Computed values

In experiments on Cs2HgF4 (I4/mmm), a = 4.625 Å (single crystal, single-crystal diffraction). At the HSE06 level, Cs2HgF4 (I4/mmm) shows a lattice parameter a of 4.689 Å, a c-axis lattice parameter of 14.57 Å, a mass density of 5.623 g/cc, a ⟨dNN⟩ of 2.474 Å and a shortest interatomic distance d_min of 2.245 Å.
According to r²SCAN, indium on the cadmium site (next to 4 Te) in Cd4ZnSeTe4 (I-4m2, No. 119) (sublattice concentration 1/20) (remark: doubtful) has a substitution energy of 1.01 eV.
According to optB88-vdW, Ta2PdS6 (C2/m, No. 12) has a near-Fermi-level density of states (DOS, window half-width ≈ 0.4 eV) of 0.136 states/eV per atom.
At the PBEsol level, a (001)-oriented surface of Mg2YGa4 (C2/c, No. 15) (8.7 Å thick) shows a near-Fermi-level density of states (DOS, window half-width ≈ 0.2 eV) of 0.563 states/eV per atom.
At the HSE06 level, SrNiSi2 (R-3m) shows a near-Fermi-level density of states (DOS, window half-width ≈ 0.4 eV) of 0.240 states/eV per atom.
At the PBEsol level, hexagonal ZrP (P63/mmc, No. 194) shows a near-Fermi-level density of states (DOS, window half-width ≈ 0.4 eV) of 0.293 states/eV per atom.
At the LDA level, a (010)-oriented surface of MgSbSe2I (C2/m, No. 12) (4.0 Å thick) shows an ionisation energy of 6.06 eV.
At the PBEsol level, a (010)-oriented surface of Sc6NiGa5 (Cmmm, No. 65) (6.9 Å thick) shows a near-Fermi-level density of states (DOS, window half-width ≈ 0.2 eV) of 0.915 states/eV per atom.
According to r2SCAN+SOC, a (10-10)-oriented surface of Rb2NaP (P63/mmc, No. 194) (9.1 Å thick) (remark: doubtful: the gap is so narrow that the bands may be crossed or inverted) has a calculated lowest direct bandgap of 0.166 eV.
According to MS0, rhodium on the lead site in plattnerite (PbO2) (sublattice concentration 1/8) (remark: doubtful) has a total spin magnetic moment of the cell of 1.074 μB.
According to LDA, a neutral Ge vacancy (site 4 of 5) in SnGe11 (C222) (24-atom cell) has a near-Fermi-level density of states (DOS, window half-width ≈ 0.4 eV) of 0.259 states/eV per atom.
According to r²SCAN, a (110)-cut slab of TiV2 (approx. thickness 9 Å, Hf instead of the outermost Ti) has a calculated bandgap of 0.00 eV.